At the HSE06 level, tetragonal Ag2CdSiS4 (space group I-42m) shows a computed direct band gap of 2.26 eV. Experimentally, Ag2CdSiS4 (Pmn21) has a band gap of 2.56 eV (powder, diffuse reflectance).

At the HSE06 level, orthorhombic Li2GeO3 (lithium metagermanate) (space group Cmc21) shows a computed direct band gap of 5.72 eV and a bandgap calculated with spin–orbit coupling (SOC) of 5.67 eV. In the lab, it shows an optical gap of 6.0 eV.

According to HSE06, CaPbF6 (space group Fm-3m) has a computed direct band gap of 5.96 eV and a bandgap calculated with spin–orbit coupling (SOC) of 5.98 eV.

According to HSE06, β-SrGe(PO4)2 has a computed direct band gap of 6.64 eV.

According to r2SCANh, orthorhombic strontium scandium telluride (SrSc2Te4) (space group Pnma) has a computed direct band gap of 1.24 eV, a bandgap calculated with spin–orbit coupling (SOC) of 1.02 eV, a density of 5.25 g/cc and an E_hull (compound itself excluded from the hull) of -2 meV atom⁻¹.

According to HSE06, orthorhombic CdAlSbTe (space group Pmn21) has a computed direct band gap of 1.84 eV and a bandgap calculated with spin–orbit coupling (SOC) of 1.61 eV.

At the HSE06+D3 level, orthorhombic BaCaPb intermetallic (space group Pnma) shows a computed direct band gap of 0.61 eV, a density of 5.84 g/cc and an E_hull (compound itself excluded from the hull) of -49 meV atom⁻¹.

At the HSE06 level, Sc2Ge2O7 (space group P-1) shows a computed direct band gap of 5.41 eV and a bandgap calculated with spin–orbit coupling (SOC) of 5.30 eV.